DFT results

DD-RSH-CAM with spin-orbit coupling run on RaY2F8 (C2/m, no. 12) finished: calculated band-gap energy = 12.8 eV
DD-RSH-CAM with spin-orbit coupling run on CaGa2Te4 (I422, no. 97) finished: calculated band-gap energy = 0.8 eV
HSE run on Tm3B5O12 (Pmna, no. 53) (remark: 4f levels left out) finished: calculated band-gap energy = 7.2 eV
r²SCAN run on Fe2Be (I4/mcm) finished: calculated band-gap energy = 0.0 eV
HSE run on Sr2Ca2As2O (I4/mmm, no. 139) finished: calculated band-gap energy = 1.8 eV
HSE run on K3ThF7 (Cm) finished: calculated band-gap energy = 8.2 eV
HSE run on AuGaSe2 (Cc, no. 9) finished: calculated band-gap energy = 1.7 eV
HSE run on ScSeBr (Pmmn, no. 59) finished: calculated band-gap energy = 2.4 eV
HSE run on spinel zinc cobaltite finished: calculated band-gap energy = 4.0 eV; vs experimental value: ZnCo2O4 (Fd-3m): optical gap = 2.26 eV (film, optical transmission)
HSE run on ordered GeSe0.25S0.75 (P-1, no. 2) finished: calculated band-gap energy = 1.6 eV
HSE run on ε-cobalt monosilicide finished: calculated band-gap energy = 0.0 eV
HSE run on triazidoheptazine (P63/m, no. 176) finished: calculated band-gap energy = 3.7 eV